Simulation summary

DFT-PBEsol run on hexagonal NbB2 finished: density of states within about 0.2 eV of the Fermi level = 0.333 states/eV per atom, mean Fermi velocity = 8.340 10⁵ m/s
RPBE run on WC in P6_3mc, same cell size and shape as WN (remark: doubtful) finished: density of states within about 0.2 eV of the Fermi level = 0.235 states/eV per atom, mean Fermi velocity = 3.670 10⁵ m/s
DFT-PBEsol run on La2CoTiO6 in Fm-3m finished: density of states within about 0.2 eV of the Fermi level = 0.218 states/eV per atom, spin polarisation near the Fermi level = 99.47 %, largest spin moment on one atom = 0.885 μB [observed: La2CoTiO6 (P21/c): ordered moment 2.88 μB (for Co, 1.5 K, neutron powder diffraction)]
DFT-PBEsol run on Mo3CrN4 in P-3m1 finished: density of states within about 0.2 eV of the Fermi level = 0.565 states/eV per atom, shear modulus (Hill average) = 245.7 GPa, Young's modulus (Hill average) = 606.6 GPa, elastic constant C11 = 626.1 GPa, elastic constant C12 = 213.7 GPa, elastic constant C13 = 238.5 GPa
RPBE+D3 run on SiC in P-6m2 finished: density of states within about 0.2 eV of the Fermi level = 0.285 states/eV per atom, mean Fermi velocity = 10.80 10⁵ m/s, energy relative to the Cm structure = 568.0 meV/atom
DFT-PBEsol run on KInSn in F-43m (remark: doubtful) finished: density of states within about 0.2 eV of the Fermi level = 0.061 states/eV per atom
DFT-PBEsol run on As3Se2S in P-3m1, at a pressure of 15 GPa finished: density of states within about 0.2 eV of the Fermi level = 0.434 states/eV per atom
DFT-r2SCAN run on SrTaO3 in Pm-3m, on the lattice of BaTaO3 finished: density of states within about 0.2 eV of the Fermi level = 0.246 states/eV per atom
DFT-PBEsol run on IrNi3Si4 in Pm, (010)-plane biaxial strain: -1.5% finished: density of states within about 0.2 eV of the Fermi level = 0.277 states/eV per atom, energy relative to the unstrained cell = 2.949 meV/atom, mean in-plane stress, positive in tension = -2.814 GPa
DFT-r2SCAN run on ZrWC2 in P-6m2 finished: density of states within about 0.2 eV of the Fermi level = 0.146 states/eV per atom
DFT (LDA) run on Li2Ca in Fd-3m finished: density of states within about 0.2 eV of the Fermi level = 0.865 states/eV per atom, shear modulus (Hill average) = 7.86 GPa, Young's modulus (Hill average) = 20.57 GPa, elastic constant C11 = 26.99 GPa, elastic constant C12 = 13.52 GPa, elastic constant C44 = 8.70 GPa
TPSS run on Ca7La in P-6m2, (0001)-plane biaxial strain: -3% finished: density of states within about 0.2 eV of the Fermi level = 1.447 states/eV per atom